DFT results

GGA-PBE gives tin diselenide in Fd-3m a volume of 28 Å³/atom. Measurements on SnSe2 (P-3m1) find a volume of 25.74 Å³/atom (diffraction).
GGA-PBEsol predicts that Sb incorporated on the Se sublattice (Sb_Se) in GeSSe in Cc (25% Sb) has a lattice constant a of 7.500 Å, a lattice constant b of 7.496 Å, a lattice constant c of 6.147 Å, a mean distance from the doped site to its 2 nearest neighbours of 2.714 Å and a change in volume per atom of -3.110 %.